First-principles data

hexagonal MnTe (-3% uniaxial strain along [0001]) was studied in PW91, where its maximum local spin moment equals 4.223 μB. In the lab, unstrained MnTe (NiAs type, P63/mmc) shows an ordered moment of 5 μB (for Mn).
Within WC, a 2D slab of Se<sub>4</sub>SnV (+1% uniaxial strain in its plane, at right angles to a shortest lattice vector) is found to have a density of electronic states g(E) within roughly 0.2 eV on either side of the Fermi level of 0.462 states/eV per atom.
ordered PtSi<sub>0.5</sub>Ge<sub>0.5</sub> (space group Pmc2<sub>1</sub>) was studied in DFT-LDA, where its density of electronic states g(E) within roughly 0.2 eV on either side of the Fermi level equals 0.234 states/eV per atom.
Within GGA-PBE, O<sub>6</sub>TiZn<sub>2</sub>Zr (space group R3) is found to have a crystallographic density D<sub>x</sub> of 5.348 g/cm³, an average nearest-neighbor distance of 1.981 Å, a lattice parameter along the a axis of 5.278 Å, a lattice parameter c of 14.12 Å and an average Zn-site bond length (6 nearest neighbors) of 2.179 Å.
Sc6Lu2CN (space group Fm-3m) was studied in WC, where its density of electronic states g(E) within roughly 0.2 eV on either side of the Fermi level equals 1.713 states/eV per atom.
Within mBJ, SSe<sub>3</sub>TeZn<sub>5</sub> (space group Imm2) (+3% biaxial strain in the (001) plane) is found to have a m<sub>e</sub>* of 0.20 m_0.
Al<sub>3</sub>CoIrNi (space group P3m1) was studied in PET-OMat-S (machine-learned potential) (remark: without LO-TO splitting), where its highest phonon wavenumber at q = 0 (without LO–TO splitting) equals 359 1/cm.
ordered Sn<sub>0.25</sub>Ge<sub>0.75</sub>Se (space group Pm) was studied in rev-vdW-DF2, where its harmonic mean of the directional hole effective masses equals 0.414 m_0.
Within RPBE, Li<sub>8</sub>OS<sub>3</sub> (space group Pm-3m) is found to have a computed band-gap energy of 3.13 eV.
ordered ZnSe<sub>0.5</sub>Te<sub>0.5</sub> (space group P3m1) was studied in SevenNet-0 (machine-learned potential), where its G<sub>VRH</sub> equals 14.30 GPa, its Young's modulus (Voigt–Reuss–Hill average) equals 38.87 GPa, its elastic stiffness c11 equals 65.98 GPa, its elastic stiffness c12 equals 38.67 GPa, its elastic stiffness c13 equals 30.31 GPa and its elastic stiffness c33 equals 83.29 GPa.
Within PET-OMat-S (machine-learned potential), C<sub>2</sub>CrHf<sub>3</sub>N<sub>2</sub> (space group P4mm) (-0.5% biaxial strain in the (001) plane) is found to have a strain energy per atom of 0.978 meV per atom and an average of the two in-plane principal stresses (tension taken as positive) of -2.739 GPa.
ordered PbS<sub>0.5</sub>Se<sub>0.5</sub> (space group R-3m) was studied in rev-vdW-DF2, where its computed minimum vertical band gap equals 0.366 eV. In experiments on PbS0.5Se0.5 (alloy, Fm-3m), the band gap is 0.33 eV (300 K).
N<sub>2</sub>NbV (space group Pmm2) was studied in GGA-PBEsol, where its density of electronic states g(E) within roughly 0.2 eV on either side of the Fermi level equals 0.135 states/eV per atom, its G<sub>VRH</sub> equals 242.2 GPa and its Young's modulus (Voigt–Reuss–Hill average) equals 586.9 GPa.
Within SevenNet-0+D3(BJ) (machine-learned potential), CGe<sub>3</sub>O<sub>8</sub> (space group C2) is found to have a B<sub>0</sub> of 34 GPa.
Within GGA-PBEsol, O<sub>3</sub>RuSr (space group Imma) (+1.5% shear strain between [010] and [100]) is found to have a net magnetic moment μ of 0.35 Bohr magnetons per atom. In the lab, unstrained O3RuSr (Pnma) shows a saturation moment per atom of 0.32 μB.
Within PW91, MnP (space group Pnma) is found to have a density of electronic states g(E) within roughly 0.2 eV on either side of the Fermi level of 1.054 states/eV per atom.
Within PET-OMat-S (machine-learned potential), Ba<sub>2</sub>InSe<sub>5</sub>Y (space group Cmc2<sub>1</sub>) (+3% biaxial strain in the (001) plane) is found to have a strain energy per atom of 8.920 meV per atom and an average of the two in-plane principal stresses (tension taken as positive) of 1.490 GPa.
O<sub>2</sub>Ti (space group R-3m) was studied in r²SCAN, where its m<sub>e</sub>* equals 0.97 m_0. Experiment gives O2Ti (anatase, I41/amd) an electron mass of 1 m_e (approximate).
Cd<sub>6</sub>SSe<sub>5</sub> (space group C2/m) was studied in GGA-PBE, where its average Cd-site bond length (6 nearest neighbors) equals 2.855 Å.
thiospinel Cr<sub>2</sub>MgS<sub>4</sub> (at 5 GPa) was studied in GGA-PBE, where its B<sub>0</sub> equals 104 GPa.
ZrSi2O6 (space group C222) was studied in GGA-PBE (remark: doubtful: it includes the strain energy of another functional's geometry), where its formation energy from the elements equals -2.96 eV per atom.
CoNiSi2 (space group Pmn21) was studied in GGA-PBEsol, where its lattice parameter along the a axis equals 3.135 Å, its b lattice parameter equals 5.169 Å, its lattice parameter c equals 5.726 Å, its crystallographic density D<sub>x</sub> equals 6.222 g/cm³ and its average nearest-neighbor distance equals 2.256 Å.
Within Tersoff (force field), Ge<sub>5</sub>Si (space group P-3m1) (-3% biaxial strain in the (0001) plane, other dimensions held) is found to have a strain energy per atom of 27.17 meV per atom and an average of the two in-plane principal stresses (tension taken as positive) of -6.980 GPa.
Within GGA-PBEsol, NiAs-type MoN (space group P6<sub>3</sub>/mmc) (-2% biaxial strain in the (0001) plane) is found to have a lattice parameter along the a axis of 2.773 Å, a lattice parameter c of 5.713 Å, a crystallographic density D<sub>x</sub> of 9.601 g/cm³, an average nearest-neighbor distance of 2.145 Å, a shortest N–X distance (X in the first shell) of 2.145 Å and a maximum distance from N to its first-shell neighbors of 2.145 Å. In the lab, unstrained MoN (hexagonal) shows a density of 9.2 g/cm³ (298 K).
AgPO3 (space group R3m) was studied in GW (G0W0@PBEsol), where its computed minimum vertical band gap equals 3.607 eV.
Within HSEsol, CrNiSe<sub>2</sub> (space group P-3m1) is found to have a computed band-gap energy of 0.00 eV.
Au<sub>2</sub>TlY (space group Fm-3m) was studied in GGA-PBEsol (remark: without LO-TO splitting), where its highest phonon wavenumber at q = 0 (without LO–TO splitting) equals 132 1/cm.
Within MACE-MPA-0 (machine-learned potential), AsPt<sub>2</sub>SbY<sub>2</sub> (space group R3m) is found to have a formation energy from the elements of -1.14 eV per atom.
Within GGA-PBE, a 2D slab of BiSbSeTe<sub>2</sub> is found to have an average in-plane Young's modulus Y<sub>2D</sub> of 56.41 N/m.
Within GGA-PBEsol, In2Al2N3As (space group Pm) is found to have a shortest As–X distance (X in the first shell) of 2.342 Å and a maximum distance from As to its first-shell neighbors of 2.554 Å.
GeO<sub>6</sub>SiSn (space group P2) was studied in GGA-PBEsol, where its formation energy from the elements equals -1.93 eV per atom.
Within GGA-PBE, SrPbNd4O8 (space group Amm2) (+3% biaxial strain in the (010) plane) is found to have a net magnetic moment μ of 0.86 Bohr magnetons per atom.